Calculated properties

Within GGA-PBEsol, trigonal SnGeSi$_2$O$_8$ in P3, #143 (pressure: 2 GPa) is found to have a cell volume per atom of 17.2 A^3/atom. rhombohedral cadmium metasilicate in R$\bar{3}$c, #167 was studied in GGA-PBEsol, where its cell volume per atom equals 9.4 A^3/atom. When CdSiO3 (P21/c) is measured, the volume is 12.62 Å³/atom (293 K, diffraction). Within GGA-PBEsol, trigonal InAlN$_2$ in P3m1, #156 is found to have a cell volume per atom of 12.9 A^3/atom. monoclinic TaNb$_2$N$_3$ in Cm, #8 ((001)-plane biaxial strain: -1.6%) was studied in GGA-PBEsol, where its cell volume per atom equals 10.4 A^3/atom. Within MACE-MPA-0 (machine-learned potential), monoclinic Pb$_2$MgMoO$_6$ in C2/m, #12 is found to have a cell volume per atom of 13.1 A^3/atom. Within GGA-PBE, trigonal Ni$_2$In$_3$ in P$\bar{3}$m1, #164 ((0001)-plane biaxial strain: +2%) is found to have a cell volume per atom of 18.8 A^3/atom. Measurements on unstrained Ni2In3 (P-3m1) find a volume of 17.65 Å³/atom (diffraction). orthorhombic Ru$_5$Pt$_3$ in Pmm2, #25 (uniaxially strained by -1% along [100]) was studied in GGA-PBE, where its cell volume per atom equals 14.4 A^3/atom. Within LDA, monoclinic SnSi$_2$S in Cm, #8 (pressure: 1.5 GPa) is found to have a cell volume per atom of 20.2 A^3/atom. anti-Ruddlesden-Popper Ba$_4$Sb$_2$O (uniaxially strained by +1.5% along [110]) was studied in PBE+D3(BJ), where its cell volume per atom equals 35.7 A^3/atom. As measured, unstrained Ba4Sb2O (I4/mmm) has a volume of 33.55 Å³/atom (diffraction). tetragonal Sb$_2$S$_2$Te in I4/mmm, #139 was studied in PBE+D3(BJ), where its cell volume per atom equals 24.6 A^3/atom. orthorhombic FeCoNi in Imm2, #44 (uniaxially strained by +1.5% along [010]) was studied in MEAM (force field), where its cell volume per atom equals 11.4 A^3/atom. Within rev-vdW-DF2, WMo3Te8 in Imm2 is found to have a cell volume per atom of 25.4 A^3/atom. cubic perovskite lead titanium oxide (pressure: 4 GPa) was studied in PET-MAD-S 1.6 (machine-learned potential), where its cell volume per atom equals 11.9 A^3/atom. Measurements on PbTiO3 (P4mm) at ambient pressure find a volume of 12.67 Å³/atom (158 K, diffraction). hexagonal CrAl$_5$ in P6$_3$22, #182 ((0001)-plane biaxial strain: -0.75%) was studied in GGA-PBE, where its cell volume per atom equals 14.6 A^3/atom. tetragonal La$_2$TiAlSe$_6$ in P4/mmm, #123 was studied in MACE-MPA-0 (machine-learned potential), where its cell volume per atom equals 24.1 A^3/atom. Within SevenNet-l3i5 (machine-learned potential), BaSrHfZrO6 in F-43m (+2% biaxial strain in the (001) plane) is found to have a cell volume per atom of 15.3 A^3/atom.